DFT results

Calculations on Cr$_{2}$Hf$_{2}$N$_{5}$Nb (space group R3m, No. 160) ((0001) plane strained biaxially by -1%) with LDA (remark: doubtful) yield a magnetic moment per atom of 0.37 μB/atom.
With LDA, we obtain for MoSe$_{3}$Y (space group P3m1, No. 156) (+3.6% equibiaxial strain in (0001), other strain components zero) a magnetic moment per atom of 0.31 μB/atom.
With PBE+D3(BJ), we obtain for MoS$_{2}$Se$_{2}$V (space group P-6m2, No. 187) a magnetic moment per atom of 0.14 μB/atom.
With PBE, we obtain for FeGeSi (space group Ima2, No. 46) (sheared by +3.6% between the [001] and [100] axes) a magnetic moment per atom of 0.34 μB/atom.
With PBE, we obtain for AlAs$_{2}$Ti (space group P-4m2, No. 115) a magnetic moment per atom of 0.24 μB/atom.
With PBE, we obtain for Co$_{5}$NiPd$_{2}$ (space group P3m1, No. 156) ((0001) plane strained biaxially by +1.5%) a magnetic moment per atom of 1.18 μB/atom.
With revTPSS, we obtain for BiCo$_{3}$InS$_{2}$ (space group R-3m, No. 166) a magnetic moment per atom of 0.14 μB/atom.
With r2SCAN, we obtain for Ag$_{2}$CoNi$_{3}$Sn$_{2}$ (space group Pm, No. 6) a magnetic moment per atom of 0.29 μB/atom.
Calculations on Ba$_{5}$BiO$_{10}$V$_{2}$ (space group Cm, No. 8) with PBE+U yield a magnetic moment per atom of 0.17 μB/atom.
Calculations on O3-CrNaO$_{2}$ (space group R-3m, No. 166) with PBE+U (remark: not the ground state) yield a magnetic moment per atom of 0.75 μB/atom.
In the lab, MnSb (P63/mmc) shows a saturation moment per atom of 1.75 μB. Calculations on MnSb (space group P63/mmc) (started as wurtzite) with r2SCAN yield a magnetic moment per atom of 2.00 μB/atom.
Calculations on SrMnZnF6 (space group P-31c) with PBE+U yield a magnetic moment per atom of 0.56 μB/atom.
With PBEsol, we obtain for O$_{4}$TiV (space group Pc, No. 7) (uniaxial strain ∥ [010]: -1.5%) a magnetic moment per atom of 0.17 μB/atom.
With PBE, we obtain for OsFe2Rh11C6 (space group Cm) a magnetic moment per atom of 0.23 μB/atom.
Calculations on HfN$_{4}$NbTiV (space group P2/m, No. 10) (lattice parameters set to HfTiTaNbN$_{4}$ values) with PBEsol yield a magnetic moment per atom of 0.07 μB/atom.
Calculations on CuZr (space group Pm-3m) with PBE (remark: doubtful) yield a magnetic moment per atom of 0.19 μB/atom.
With PBEsol, we obtain for Cr2PAs (space group P-6m2) (at 3 GPa) a magnetic moment per atom of 1.02 μB/atom.
Calculations on Cr$_{2}$MoN$_{3}$ (space group P-62c, No. 190) with PBE (remark: doubtful) yield a magnetic moment per atom of 0.34 μB/atom.
Calculations on MnSiY (space group P4/nmm, No. 129) with RPBE yield a magnetic moment per atom of 0.62 μB/atom.
Calculations on AsBrCaTi (space group Pmm2, No. 25) with PBE yield a magnetic moment per atom of 0.46 μB/atom.
With PBE, we obtain for AsCrCuI (space group R3m, No. 160) (+3% equibiaxial strain in (0001), other strain components zero) a magnetic moment per atom of 0.75 μB/atom.
Calculations on rutile-type CoF$_{2}$ (sheared by +2.25% between the [100] and [001] axes) with PBEsol yield a magnetic moment per atom of 1.00 μB/atom.
Calculations on VNiSi (space group F-43m) with LDA yield a magnetic moment per atom of 0.26 μB/atom.
Experimentally, O3RuSr (orthorhombic perovskite, Pnma) has a saturation moment per atom of 0.32 μB (single crystal, magnetization). With PBE, we obtain for cubic O$_{3}$RuSr (space group Pm-3m, No. 221) (remark: not the ground state) a magnetic moment per atom of 0.41 μB/atom.
Calculations on VWS3Te (space group P3m1) (on the lattice of TaWS3Te) with PBE yield a magnetic moment per atom of 0.13 μB/atom.
Calculations on a freestanding sheet of FeMnSSe (uniaxial strain of +1.2% in the sheet plane, transverse to the shortest primitive vector) with PBEsol (remark: doubtful) yield a magnetic moment per atom of 0.30 μB/atom.
With PBEsol, we obtain for NbO$_{4}$V (space group I-4m2, No. 119) a magnetic moment per atom of 0.30 μB/atom.
Calculations on Ni$_{5}$Sr (space group P6/mmm, No. 191) (lattice parameters set to LaNi$_{5}$ values) with r²SCAN+rVV10 yield a magnetic moment per atom of 0.42 μB/atom.
Calculations on Co$_{2}$Li (space group P6$_{3}$/mmc, No. 194) (ferromagnetic) with PBE yield a magnetic moment per atom of 1.03 μB/atom.
Calculations on Ta4CrC5 (space group R-3m) with PBE yield a magnetic moment per atom of 0.17 μB/atom.
Measurements on unstrained Fe0.5Pd0.5 (alloy, Fm-3m) find a saturation moment per atom of 1.604 μB. With LDA, we obtain for FePd (space group R-3m, No. 166) (-3% equibiaxial strain in (10-10), other strain components zero) a magnetic moment per atom of 1.52 μB/atom.
With PBEsol, we obtain for Cl$_{4}$CuNi (space group Cmmm, No. 65) (lattice parameters set to CuFeCl$_{4}$ values) a magnetic moment per atom of 0.18 μB/atom.